Simulation summary

Hf3ZrRu4 [Fmmm, No. 69] was studied in PET-OMAD-S (machine-learned potential), where its Hill-averaged shear modulus GH equals 93.47 GPa, its polycrystalline Young's modulus (Hill) equals 241.5 GPa, its maximum phonon frequency at Γ (simulation cell) equals 222.4 cm-1, its ΔE relative to the Pmmm configuration equals 0.189 meV/atom, its Voigt-Reuss-Hill Poisson ratio ν_VRH equals 0.292 and its polycrystalline longitudinal elastic wave velocity vl equals 4.964 km s⁻¹.
Within PET-MAD-S 1.6 (machine-learned potential), Ag9Cu [Pmmm] is found to have a Hill-averaged shear modulus GH of 29.30 GPa, a polycrystalline Young's modulus (Hill) of 79.26 GPa, a Voigt-Reuss-Hill Poisson ratio ν_VRH of 0.352, a polycrystalline longitudinal elastic wave velocity vl of 3.554 km s⁻¹, a transverse wave speed cT in a polycrystalline solid of 1.697 km s⁻¹ and a Debye temperature from elastic wave velocities of 221.5 K.
Within PET-OMat-S (machine-learned potential), Ba2PdGa3 [Fmmm, No. 69] is found to have a Hill-averaged shear modulus GH of 11.88 GPa, a polycrystalline Young's modulus (Hill) of 32.20 GPa, a Voigt-Reuss-Hill Poisson ratio ν_VRH of 0.355, a polycrystalline longitudinal elastic wave velocity vl of 3.064 km s⁻¹, a transverse wave speed cT in a polycrystalline solid of 1.451 km s⁻¹ and a Debye temperature from elastic wave velocities of 158.3 K.
Within PET-OMAD-S (machine-learned potential), Cd2Zn2STe3 [R3m, No. 160] is found to have a Hill-averaged shear modulus GH of 16.96 GPa, a polycrystalline Young's modulus (Hill) of 45.29 GPa, a second-order elastic constant C11 of 67.00 GPa, a second-order elastic constant C12 of 32.49 GPa, a second-order elastic constant C13 of 31.86 GPa and a second-order elastic constant C33 of 88.45 GPa.
Ti4InN3 [P63/mmc] was studied in MACE-MPA-0 (machine-learned potential), where its Hill-averaged shear modulus GH equals 113.2 GPa, its polycrystalline Young's modulus (Hill) equals 284.7 GPa, its second-order elastic constant C11 equals 343.4 GPa, its second-order elastic constant C12 equals 106.6 GPa, its second-order elastic constant C13 equals 123.1 GPa and its second-order elastic constant C33 equals 369.8 GPa.
Within PET-OMat-S (machine-learned potential), W2Ir3Co3 [P-6m2, No. 187] is found to have a Hill-averaged shear modulus GH of 161.9 GPa, a polycrystalline Young's modulus (Hill) of 411.0 GPa, a second-order elastic constant C11 of 533.2 GPa, a second-order elastic constant C12 of 182.8 GPa, a second-order elastic constant C13 of 173.2 GPa and a second-order elastic constant C33 of 548.7 GPa.
Within MACE-MPA-0 (machine-learned potential), Ta2Nb3Pt [Cmmm, No. 65] is found to have a Hill-averaged shear modulus GH of 56.14 GPa, a polycrystalline Young's modulus (Hill) of 154.3 GPa, a Voigt-Reuss-Hill Poisson ratio ν_VRH of 0.374, a polycrystalline longitudinal elastic wave velocity vl of 4.640 km s⁻¹, a transverse wave speed cT in a polycrystalline solid of 2.079 km s⁻¹ and a Debye temperature from elastic wave velocities of 267.4 K.
Within DFT (PBEsol), SrVO3 [P21/m, No. 11] is found to have a Hill-averaged shear modulus GH of 39.62 GPa, a polycrystalline Young's modulus (Hill) of 102.5 GPa, a largest single-site spin moment (m_max) of 0.769 μ_B, a Voigt-Reuss-Hill Poisson ratio ν_VRH of 0.294, a polycrystalline longitudinal elastic wave velocity vl of 5.710 km s⁻¹ and a transverse wave speed cT in a polycrystalline solid of 3.086 km s⁻¹. In the lab, SrVO3 (Pm-3m) shows a shear modulus of 90 GPa and a Young's modulus of 224 GPa.
PbCu2O3 [Cmmm, No. 65] was studied in MACE-MPA-0 (machine-learned potential), where its Hill-averaged shear modulus GH equals 26.93 GPa, its polycrystalline Young's modulus (Hill) equals 72.75 GPa, its Voigt-Reuss-Hill Poisson ratio ν_VRH equals 0.351, its polycrystalline longitudinal elastic wave velocity vl equals 3.976 km s⁻¹, its transverse wave speed cT in a polycrystalline solid equals 1.906 km s⁻¹ and its Debye temperature from elastic wave velocities equals 263.0 K.
Within MACE-MPA-0 (machine-learned potential), MnPtPdNi [P2/m, No. 10] is found to have a Hill-averaged shear modulus GH of 70.87 GPa, a polycrystalline Young's modulus (Hill) of 187.0 GPa, a Voigt-Reuss-Hill Poisson ratio ν_VRH of 0.319, a polycrystalline longitudinal elastic wave velocity vl of 4.700 km s⁻¹, a transverse wave speed cT in a polycrystalline solid of 2.421 km s⁻¹ and a Debye temperature from elastic wave velocities of 332.9 K.
SnPbGe2 [Pmc21, No. 26] was studied in MACE-MPA-0 (machine-learned potential), where its Hill-averaged shear modulus GH equals 17.27 GPa, its polycrystalline Young's modulus (Hill) equals 45.11 GPa, its Voigt-Reuss-Hill Poisson ratio ν_VRH equals 0.306, its polycrystalline longitudinal elastic wave velocity vl equals 3.093 km s⁻¹, its transverse wave speed cT in a polycrystalline solid equals 1.634 km s⁻¹ and its Debye temperature from elastic wave velocities equals 174.5 K.
Within SevenNet-0 (machine-learned potential), VReFe4 [F-43m, No. 216] is found to have a Hill-averaged shear modulus GH of 82.65 GPa, a polycrystalline Young's modulus (Hill) of 230.2 GPa, a second-order elastic constant C11 of 414.8 GPa, a second-order elastic constant C12 of 328.1 GPa, a second-order elastic constant C44 of 127.1 GPa and a Voigt-Reuss-Hill Poisson ratio ν_VRH of 0.393.